Crystal & Space group & Case & Method & Remark & Result & measured \\
\hline
L11 CuNi & R-3m, rhombohedral & - & SevenNet-0 (machine-learned potential) & - & volume 11.2 Å³ per atom & - \\
AsTe & Fm-3m, cubic & (001)-plane biaxial strain: +1% & rev-vdW-DF2 & without LO-TO splitting & highest zone-center phonon frequency 130 cm⁻¹ & - \\
fluorite-type gold dialuminide & - & - & PBE & without LO-TO splitting & highest zone-center phonon frequency 251 cm⁻¹ & - \\
roquesite (copper indium disulfide) & - & - & PW91 & - & volume 21.8 Å³ per atom & volume = 21.20 Å³/atom (diffraction) \\
BAl$_3$P$_2$As$_2$ & P3m1, trigonal & - & PBEsol & - & formation energy -0.27 eV per atom & - \\
NbWC$_2$ & Pmm2, orthorhombic & - & WC & - & density of states within about 0.2 eV of the Fermi level 0.631 states/eV per atom; mean Fermi velocity 3.597 10⁵ m/s & - \\
Zr3Mn3Sn2 & P-6m2 & - & PBE & - & density 7.293 g/cm³; mean distance to the nearest neighbour 2.984 Å; lattice constant a 6.051 Å; lattice constant c 4.854 Å; mean distance from the Zr site to its 12 nearest neighbours 3.007 Å & - \\
GaAl3N4 & Cm & Cm order with 46% unlike pairs & WC & doubtful: it includes the strain energy of another functional's geometry & formation energy -1.42 eV per atom & - \\